{"formula": "BaCuScTe2S", "sg": "Cmcm", "xc": "r2SCAN", "net magnetic moment μ [μ_B/atom]": 0.00}
{"formula": "Na3H5O2(SO4)2", "sg": "P-1", "xc": "PBE", "net magnetic moment μ [μ_B/atom]": 0.00}
{"formula": "Ba5FeCr2O8", "sg": "Pmmm", "xc": "r2SCAN+U", "net magnetic moment μ [μ_B/atom]": 0.00}
{"formula": "Mn3O2(SO4)2", "sg": "P-1", "xc": "r2SCAN", "net magnetic moment μ [μ_B/atom]": 0.00}
{"formula": "ScZrMn4", "sg": "P-3m1", "xc": "r2SCAN", "net magnetic moment μ [μ_B/atom]": 0.00}
{"formula": "MnV2O7", "sg": "R-3", "xc": "r2SCAN+U", "net magnetic moment μ [μ_B/atom]": 0.00}
{"formula": "NaCrO2(SO4)", "sg": "C2/m", "xc": "r2SCAN+U", "remark": "the magnetic order is undecided", "net magnetic moment μ [μ_B/atom]": 0.11}
{"formula": "YTiGe", "sg": "I4/mmm", "xc": "PBE", "net magnetic moment μ [μ_B/atom]": 0.52}
{"formula": "rock-salt CaS", "xc": "r2SCAN", "net magnetic moment μ [μ_B/atom]": 0.00}
{"formula": "Pt3Au", "sg": "Pm-3m", "xc": "r2SCAN", "net magnetic moment μ [μ_B/atom]": 0.00}
{"formula": "L21 Cu2TiAl", "xc": "PBE", "net magnetic moment μ [μ_B/atom]": 0.00}
{"formula": "MgRuSi", "sg": "Pnma", "xc": "r2SCAN", "net magnetic moment μ [μ_B/atom]": 0.00}
{"formula": "TaMoN2", "sg": "P4/mmm", "xc": "PBE", "net magnetic moment μ [μ_B/atom]": 0.00}
{"formula": "LiHgMoO4", "sg": "P-1", "xc": "PBEsol", "net magnetic moment μ [μ_B/atom]": 0.00}
{"formula": "chalcopyrite BeGeP2", "xc": "r2SCAN", "net magnetic moment μ [μ_B/atom]": 0.00}
{"formula": "RaTcI6", "sg": "R-3m", "xc": "r2SCAN+rVV10", "net magnetic moment μ [μ_B/atom]": 0.00}
{"formula": "Cs2CuCrF6", "sg": "Fm-3m", "xc": "r2SCAN+U", "net magnetic moment μ [μ_B/atom]": 0.00}
{"formula": "SbBrCl2", "sg": "Pnma", "xc": "r2SCAN+D4", "net magnetic moment μ [μ_B/atom]": 0.00}
{"formula": "Sr2Mn2O5", "sg": "Pbam", "xc": "r2SCAN", "net magnetic moment μ [μ_B/atom]": 0.00}
{"formula": "RbSn2Br5", "sg": "I4/mcm", "xc": "HSEsol", "net magnetic moment μ [μ_B/atom]": 0.00}
{"formula": "Cs3Mn2Fe4As6", "sg": "Fmmm", "xc": "r2SCAN", "net magnetic moment μ [μ_B/atom]": 0.00}
{"formula": "Bi4O5Te", "sg": "C2/m", "xc": "r2SCAN+rVV10", "net magnetic moment μ [μ_B/atom]": 0.00}
{"formula": "BiUTe", "sg": "P4/nmm", "experiment": "saturation moment per atom = 0.7333 μB (single crystal, along c, 2 K, VSM magnetisation against field)", "xc": "r2SCAN+rVV10", "remark": "the magnetic order is undecided", "net magnetic moment μ [μ_B/atom]": 0.97}
{"formula": "MgFe(CN)4", "sg": "Cmmm", "xc": "r2SCAN", "net magnetic moment μ [μ_B/atom]": 0.00}
{"formula": "Suzuki-type Na6CdCl8", "xc": "r2SCAN", "net magnetic moment μ [μ_B/atom]": 0.00}
{"formula": "CrI2", "sg": "C2/m", "xc": "r2SCAN+rVV10", "net magnetic moment μ [μ_B/atom]": 0.00}
{"formula": "CsYCdSe3", "sg": "Cmcm", "xc": "r2SCAN+rVV10", "net magnetic moment μ [μ_B/atom]": 0.00}
{"formula": "BeSiO3", "sg": "Ibam", "xc": "HSE06", "net magnetic moment μ [μ_B/atom]": 0.00}
{"formula": "CaCr2Se4", "sg": "Fd-3m", "xc": "r2SCAN", "net magnetic moment μ [μ_B/atom]": 0.86}
{"formula": "BaBe2GaP3", "sg": "P4_2/mmc", "xc": "r2SCAN", "net magnetic moment μ [μ_B/atom]": 0.00}
{"formula": "MgAg2Sn", "sg": "Fm-3m", "xc": "PBE", "net magnetic moment μ [μ_B/atom]": 0.00}
{"formula": "LaPtSb", "sg": "P6_3mc", "xc": "r2SCAN+rVV10", "net magnetic moment μ [μ_B/atom]": 0.00}